Simulation summary

According to HSE06, chalcopyrite AgGaS2 has a high-frequency relative permittivity of 5.71. As measured, it has an electronic permittivity of 5.7 (optical reflectivity).